Q: What does HSE06+D3 give for C7BrF4N [No. 33]?
A: The first-shell Br bond distance (max.) is 1.856 angstrom.

Task: estimate the DFT-r2SCAN result for WInO4 [No. 65] (uniaxial [010] strain of +1%).
Answer: near-Fermi-level density of states (DOS, window half-width ≈ 0.2 eV) 0.179 states/eV per atom, strain energy per atom 0.898 meV atom⁻¹ and uniaxial normal stress (compression negative) 2.663 GPa

Task: estimate the WC result for CoGaGe [No. 129] (remark: doubtful: it includes the strain energy of another functional's geometry).
Answer: ΔH_f -0.26 eV per atom

Task: estimate the PET-OMat-S (machine-learned potential) result for MoRhNi2 [No. 123].
Answer: frequency of the lowest Γ-point optical mode (negative values denote imaginary frequencies) 122.4 cm-1

Q: What does TPSS give for SrTaNO2 [No. 26]?
A: The mean atomic volume is 13.4 Å3/atom.

Task: estimate the PET-OMat-S (machine-learned potential) result for Fe2Hf3Si4 [No. 12] (remark: without LO-TO splitting).
Answer: top zone-centre optical mode 465 cm-1

Q: What does DFT-r2SCAN give for Ca2Cu2ZnO2S2 [No. 139] (+3% biaxial (100) strain at constant perpendicular cell length)?
A: The electron effective mass is 0.23 m0.

Q: What does B3LYP give for copper(I) arsenide [No. 221]?
A: The computed smallest valence-to-conduction band gap at the same k-point is 2.306 eV.

Task: estimate the DFT-HSE06 result for BaYLiTe3 [P21/m].
Answer: mean atomic volume 33.7 Å3/atom

Q: What does DFT-r2SCAN give for TaTi3C2Ge2 [Pmm2] (+1.6% uniaxial strain along [001], other dimensions held) (remark: doubtful: the average over energy may be far from the value at the Fermi level itself, and can even change the other way)?
A: The near-Fermi-level density of states (DOS, window half-width ≈ 0.2 eV) is 0.528 states/eV per atom.

Task: estimate the PBE0 result for CoGa2SSe3 [No. 1] (remark: not the ground state).
Answer: magnetization M 0.43 μB per atom

Experimentally, Sb2S3 (Pnma) has a volume of 24.41 Å³/atom (diffraction).
Q: What does PET-OMAD-S+D3(BJ) (machine-learned potential) give for stibnite Sb2S3 [Pnma]?
A: The mean atomic volume is 21.8 Å3/atom.

Q: What does rVV10 give for ReMo3SSe7 [No. 156]?
A: The ΔH_f is -0.49 eV per atom.

Q: What does DFT-r2SCAN give for Hf2ScN [No. 194] (+3% biaxial (10-10) strain at constant perpendicular cell length)?
A: The average distance from each atom to its closest neighbor is 2.500 angstrom, the d_min(Hf–first shell) is 2.252 angstrom and the first-shell Hf bond distance (max.) is 2.293 angstrom.

Task: estimate the PET-OMat-S (machine-learned potential) result for MnCo2Pt8 [C2/m] (-3% biaxial strain in the (100) plane).
Answer: mean atomic volume 14.3 Å3/atom

Task: estimate the DFT-HSE06 result for Sc5AsS4 [No. 71].
Answer: near-Fermi-level density of states (DOS, window half-width ≈ 0.2 eV) 0.382 states/eV per atom